Calculated properties

Mo2NiGa [F-43m], on the lattice of Fe2NiGa by r2SCAN meta-GGA -> magnetic moment 0.23 μB per atom
A7 antimony, (11$\bar{2}$0) plane strained biaxially by -1% by DFT-LDA -> volume 29.3 Å³ per atom; vs observed: unstrained Sb (R-3m): volume 29.99 Å³/atom (78 K, diffraction)
Pb$_{3}$SnGe$_{2}$Si$_{2}$ [C2, no. 5] by PET-OMAD-S (machine-learned potential) -> volume 29.5 Å³ per atom
Cu$_{5}$Co [P4/mmm, no. 123], uniaxial strain ε = +0.75% along [001] by PET-OMat-S (machine-learned potential) -> lowest optical phonon at the zone centre (negative if imaginary) 84.37 cm⁻¹